Simulation summary

SiS2 in Ibam | DFT-r2SCAN (remark: without LO-TO splitting) | highest Γ-point phonon frequency 611 cm⁻¹; vs expt.: SiS2 (bulk chain structure of edge-sharing tetrahedra, Ibam): highest zone-centre phonon 630 cm⁻¹ (Raman)
RbSbTe2 in R-3m | DFT-r2SCAN (remark: without LO-TO splitting) | highest Γ-point phonon frequency 152 cm⁻¹
CsRbCaH4 in I4mm, strained +3% in shear between [100] and [001] | DFT-PBEsol (remark: without LO-TO splitting) | highest Γ-point phonon frequency 1116 cm⁻¹
Nb3As in Pm-3n | DFT-r2SCAN (remark: doubtful; without LO-TO splitting) | highest Γ-point phonon frequency 266 cm⁻¹
Cd3ZnS3Te in P3m1 | DFT-r2SCAN (remark: without LO-TO splitting) | highest Γ-point phonon frequency 319 cm⁻¹
La2Au4ZnGaIn2 in C222 | DFT-r2SCAN (remark: without LO-TO splitting) | highest Γ-point phonon frequency 178 cm⁻¹
ZrS2Br2 in C2/m, +2% biaxial strain parallel to (001) | PET-OMat-S+D3(BJ) (machine-learned potential) (remark: without LO-TO splitting) | highest Γ-point phonon frequency 533 cm⁻¹
GaAlBAs3 in P3m1, pressurized to 7.5 GPa | DFT-PBEsol (remark: without LO-TO splitting) | highest Γ-point phonon frequency 663 cm⁻¹
Li3PSe3S in Cm | PET-MAD-S 1.6 (machine-learned potential) (remark: without LO-TO splitting) | highest Γ-point phonon frequency 507 cm⁻¹
AlB4N5 in I-4m2 | DFT-PBEsol (remark: without LO-TO splitting) | highest Γ-point phonon frequency 1189 cm⁻¹
NaAlAsH in P63mc | DFT-r2SCAN (remark: without LO-TO splitting) | highest Γ-point phonon frequency 1675 cm⁻¹
Zr6WPt in I4/mmm | DFT-HSE06 (remark: without LO-TO splitting) | highest Γ-point phonon frequency 211 cm⁻¹